1. Cu3As2O8 (P-1, triclinic): PBEsol (remark: not the ground state) mean atomic volume 11.9 Å^3/atom [experiment: Cu3As2O8 (P21/c): volume = 11.37 Å³/atom (diffraction)]
2. BiSb3SeTe5 (Cm, monoclinic): r²SCAN+rVV10 (remark: without LO-TO splitting) highest optical phonon frequency at Γ 173 cm⁻¹
3. FeRu3Ga12 (Amm2, orthorhombic): GW (G0W0 from r²SCAN) calculated E_gap 0.63 eV
4. ZnPt2In (Pmm2, orthorhombic): r²SCAN ΔE_f -0.50 eV atom⁻¹
5. silicon ditelluride (I-42d, tetragonal): r²SCAN unit-cell edge length a 6.474 Å, lattice parameter c 9.902 Å, mass per unit volume 4.534 g cm⁻³, mean nearest-neighbour distance 2.529 Å, minimum first-shell distance around Si 2.529 Å, distance from silicon to the furthest atom in its first coordination sphere 2.529 Å [experiment: SiTe2 (phase not stated): density = 4.39 g/cm³]
6. RbAgZnS2 (C2/c, monoclinic): r²SCAN+D4+SOC harmonic mean of the directional hole effective masses 0.449 m₀
7. Ag2NbAsO6 (P-1, triclinic): PBEsol shear sound speed (polycrystalline) 1.940 km/s, Debye temperature derived from elastic moduli 267.4 K
8. Rh2Ni2Mg3In (Fmmm, orthorhombic), +1.5% biaxial strain parallel to (100): r²SCAN D(E) averaged from about 0.2 eV below to about 0.2 eV above E_F 0.231 states/eV per atom, strain energy E_s 3.747 meV/atom, average in-plane stress (tensile positive) 2.786 GPa
9. HgZn3Se2Te2 (P3m1, trigonal), uniaxially strained by +1.5% along [11-20]: r²SCAN (remark: doubtful: the gap is so narrow that the bands may be crossed or inverted) calculated E_gap 0.09 eV
10. Cu2MgSiO4 (C2/m, monoclinic): SevenNet-l3i5 (machine-learned potential) lowest zone-center optical phonon frequency (negative if imaginary) 113.2 cm⁻¹
11. KRbRuSe2Cl4 (I-4m2): LDA (remark: doubtful: it includes the strain energy of another functional's geometry) ΔE_f -0.97 eV atom⁻¹
12. MoF2Cl2 (P2/c), at 4.5 GPa: r²SCAN magnetic moment 0.40 μB per atom